Calculated properties

Formula  Space group  Case  lab value  Functional  Remark  Result
MgSc4Al5  P4/mmm  -  -  PET-OMat-S (machine-learned potential)  -  formation energy -0.3 eV per atom
(110)-oriented Cu2HgSiSe2Te2 surface  Fmm2  5.9 Å slab  -  DFT (LDA)  -  ionization potential 5.2 eV
(110)-oriented Ti3W2Zn surface  P4/mmm  9.0 Å slab  -  HLE17  -  work function 4.8 eV
RhGaSe3  -  sheet  -  TASK  -  ionization potential 5.7 eV
LaTa2N4  Cmcm  neutral nitrogen vacancy (V_N) (next to 2 Ta), 42-atom simulation cell  -  DFT-HSE06  -  density of states within about 0.4 eV of the Fermi level 0.174 states/eV per atom
(010)-oriented PtPdTe2Se2 surface  P21/c  6.5 Å slab  -  DFT-r2SCAN  -  calculated band gap 0.2 eV
(100)-oriented Sc2Ru3Al surface  Cmmm  8.7 Å slab  -  r2SCAN+SOC  -  work function 4.3 eV
(100)-oriented Ag8In3 surface  C2/m  9.0 Å slab  -  DFT-HSE06  doubtful: it includes the strain energy of another functional's geometry  surface energy 0.9 J/m²
(100)-oriented Co8Pt3 surface  C2/m  3.9 Å slab  -  r2SCAN+rVV10  doubtful: it includes the strain energy of another functional's geometry  surface energy 2.7 J/m²
γ-InSe  R3m  sheet, 2 layers  InSe (gamma, layered, R3m): optical gap 1.55 eV (few layers, 4 layers, 300 K, photoluminescence)  HSE06+D3  -  calculated band gap 1.8 eV
Ta2Ru  Cmcm  neutral tantalum antisite on the ruthenium site (Ta_Ru), 36-atom simulation cell  -  DFT-HSE06  -  density of states within about 0.4 eV of the Fermi level 0.409 states/eV per atom
ScNi3PtAu  R3m  -  -  DFT-r2SCAN  doubtful: the cell and its end members may not have kept one structure  energy of mixing from ScNi4Au and ScPt4Au in the F-43m structure -47.23 meV/atom